Simulation summary

When Mn2FeInN (space group P4/mmm) is calculated with SevenNet-l3i5 (machine-learned potential), the lowest optical phonon frequency at Γ (imaginary shown as negative) is 111.6 1/cm.
We ran EAM (force field) on the Ni-Al-Ag-Cu compound Ni<sub>12</sub>AlAgCu<sub>2</sub> (space group P-1, No. 2) (+3% biaxial strain in (010), no Poisson relaxation) and found that its strain energy per atom is 16.92 meV/atom and its average in-plane stress (tensile positive) is 6.819 GPa.
We ran HSEsol on CoFe8Pt3 (space group P2/m) and found that its magnetic moment is 2.4 μB/atom.
We ran OFR2 on tin indium selenide (SnIn<sub>2</sub>Se<sub>4</sub>) (space group R-3m, No. 166) (remark: doubtful: it includes the strain energy of another functional's geometry) and found that its formation enthalpy is -0.5 eV/atom.
We ran r²SCAN on magnesium manganese oxide (Mg<sub>7</sub>MnO<sub>8</sub>) (space group P4/mmm, No. 123) (under uniaxial strain of -1% in the [110] direction) and found that its magnetic moment is 0.3 μB/atom.
When Sn2CuTe2F2 (space group P-4m2) is calculated with HSEsol, the computed electronic band gap is 0.0 eV.
When magnesium aluminum sulfide (MgAl<sub>2</sub>S<sub>4</sub>) (space group R-3m, No. 166) is calculated with HSE06+D3, the computed electronic band gap is 3.0 eV. When MgAl2S4 (Pnma) is measured, the band gap is 4.14 eV (single crystal, 300 K, optical energy gap).
We ran PET-MAD-S 1.6 (machine-learned potential) on Al2F3 (space group C2/m) and found that its lowest optical phonon frequency at Γ (imaginary shown as negative) is 92.81 1/cm.
We ran SevenNet-0+D3(BJ) (machine-learned potential) on Ag2MgCl2Br2 (space group Cmmm) and found that its formation enthalpy is -1.1 eV/atom.
We ran r²SCAN on Hf<sub>6</sub>GeAs<sub>2</sub> (space group P3, No. 143) and found that its energy per atom referenced to the P-62m-ordered phase with 50% unlike pairs is 2.365 meV/atom.
When ilmenite-type CaSnO<sub>3</sub> (shear strain of +2.25% between the [1-100] and [11-20] directions) is calculated with r²SCAN, the median energy of optical transitions is 9.590 eV, the strain energy per atom is 1.344 meV/atom and the shear stress is 1.423 GPa.
When AlBN2 (space group Pmm2) (at 6 GPa) is calculated with LDA, the electron effective mass is 0.60 mₑ.
When Si<sub>3</sub>Ge<sub>4</sub> (space group C2/m, No. 12) (P = 2 GPa) is calculated with GGA-PBEsol, the harmonic mean of the directional hole effective masses is 0.141 mₑ.
When CaZn (space group Pm-3m) is calculated with PBEsol+D3(BJ), the electronic DOS in a window of about ±0.2 eV centered on the Fermi energy is 0.632 states/eV per atom, the mean Fermi speed is 6.278 10⁵ m/s, the G<sub>VRH</sub> is 27.18 GPa, the Hill Young's modulus E<sub>H</sub> is 67.29 GPa, the stiffness matrix element C11 is 63.73 GPa and the stiffness matrix element C12 is 32.28 GPa.
We ran GAM on Cu2HgSnS4 (space group I-42m) (-4.5% uniaxial strain along [100]) and found that its mean atomic volume is 23 Å3/atom.
When copper silver oxide (Cu<sub>3</sub>AgO<sub>4</sub>) (space group Cmmm, No. 65) is calculated with r²SCAN, the electronic DOS in a window of about ±0.4 eV centered on the Fermi energy is 0.546 states/eV per atom and the ΔE vs. Fmmm order is 30.91 meV/atom.
We ran PBEsol+D3(BJ) on SiSe<sub>2</sub> (space group I4/mcm, No. 140) (remark: doubtful: it relaxed to a cell whose proportions differ from the given one's by over 8%) and found that its electron effective mass is 0.43 mₑ.
When SiO<sub>2</sub> (space group I4<sub>1</sub>/amd, No. 141) is calculated with HSE06+BSE, the binding energy of the first direct exciton is 0.746 eV and the refractive index at 589 nm including excitonic effects is 1.762. When SiO2 (tridymite) is measured, the refractive index is 1.47 (average). When SiO2 (α-quartz, P3121) is measured, the exciton binding energy is 0.6 eV (single crystal, approximate, absorption edge minus first exciton peak).
We ran LDA on the V-Sn-Pb compound V<sub>6</sub>SnPb (space group Pm-3, No. 200) and found that its formation enthalpy is 0.1 eV/atom.
We ran LDA on TiSn<sub>2</sub>SSe<sub>5</sub> (space group P3m1, No. 156) (remark: doubtful: the gap is so narrow that the bands may be inverted) and found that its electron effective mass is 0.55 mₑ.
We ran MACE-MPA-0 (machine-learned potential) on lead tin oxide (PbSnO<sub>3</sub>) (space group R-3, No. 148) (remark: doubtful: it relaxed to a cell whose proportions differ from the given one's by over 8%) and found that its stiffness matrix element C44 is 2.26 GPa, its Poisson's ratio (Hill) is 0.313, its longitudinal sound velocity v<sub>l</sub> (polycrystalline) is 2.687 km s⁻¹, its S-wave velocity of the polycrystalline material is 1.403 km s⁻¹ and its elastic-constant Debye temperature T<sub>D</sub> is 174.0 K.
When cadmium strontium oxide (CdSr<sub>4</sub>O<sub>5</sub>) (space group C2/m, No. 12) is calculated with GGA-PBEsol (remark: doubtful), the harmonic mean of the directional hole effective masses is 1.149 mₑ.
We ran HSE06 on hafnium tantalum vanadium oxide (HfTaV<sub>2</sub>O<sub>6</sub>) (space group R3, No. 146) (remark: not the ground state) and found that its magnetic moment is 0.5 μB/atom.
We ran PET-OMat-S (machine-learned potential) on ruthenium telluride (Ru<sub>3</sub>Te<sub>2</sub>) (space group R32, No. 155) and found that its lowest optical phonon frequency at Γ (imaginary shown as negative) is 18.34 1/cm.
When the U-Au-Cu compound UAuCu<sub>4</sub> (space group F-43m, No. 216) (under uniaxial strain of +0.8% in the [001] direction) is calculated with GGA-PBEsol (remark: not the ground state; doubtful: a reported test of magnetic order or of stability may not show what is said of it), the largest local magnetic moment (spin contribution) is 0.000 μ_B.
We ran AFQMC on KNCO (space group R3m, No. 160) and found that its energy of cohesion is 5.045 eV/atom.
We ran HLE17 on BaSrAgBi (space group F-43m) and found that its strong-absorption edge at α = 10 × 10⁴ cm⁻¹ is 0.753 eV, its reflectivity R(λ = 589 nm) is 33.87 %, its 589 nm refractive index is 3.394, its extinction coefficient at 589 nm is 1.105, its 193 nm refractive index is 0.898 and its extinction coefficient at 193 nm is 1.462.
We ran GGA-PBEsol on cadmium antimonide (CdSb<sub>2</sub>) (space group P-3m1, No. 164) and found that its electronic DOS in a window of about ±0.2 eV centered on the Fermi energy is 0.417 states/eV per atom, its G<sub>VRH</sub> is 20.37 GPa, its Hill Young's modulus E<sub>H</sub> is 53.92 GPa, its energy per atom referenced to the I4122 structure is 35.77 meV/atom, its Poisson's ratio (Hill) is 0.324 and its longitudinal sound velocity v<sub>l</sub> (polycrystalline) is 3.278 km s⁻¹.
When the W-Co-Al compound W<sub>3</sub>Co<sub>2</sub>Al<sub>3</sub> (space group P-62m, No. 189) (lattice parameters set to Ti<sub>3</sub>Co<sub>2</sub>Al<sub>3</sub> values) is calculated with r²SCAN, the compression modulus is 196 GPa.
We ran PBEsol+DMFT on H4MnAs3NS6 (space group R3) (+0.75% biaxial strain in the (0001) plane) and found that its computed electronic band gap is 2.7 eV. In experiments on unstrained H4MnAs3NS6 (R3), the band gap is 2.08 eV (optical absorption edge).
We ran HSE06 on ordered ZnSe<sub>0.25</sub>Te<sub>0.5</sub>S<sub>0.25</sub> (space group Cm, No. 8) (+1.6% uniaxial deformation along [001], cell otherwise fixed) and found that its avg. NN distance r<sub>NN</sub> is 2.485 Å, its minimum distance from Zn to its nearest neighbors is 2.380 Å and its maximum first-shell bond length around zinc is 2.686 Å.
When the Sn-Fe compound SnFe<sub>3</sub> (space group Pm-3m, No. 221) is calculated with WC, the electronic DOS in a window of about ±0.2 eV centered on the Fermi energy is 0.861 states/eV per atom, the mean Fermi speed is 2.407 10⁵ m/s, the electron spin polarization in an energy window around E<sub>F</sub> is -53.17 % and the largest local magnetic moment (spin contribution) is 2.219 μ_B. Experimentally, SnFe3 (P63/mmc) has an ordered moment of 2.2 μB (for Fe, saturation magnetisation).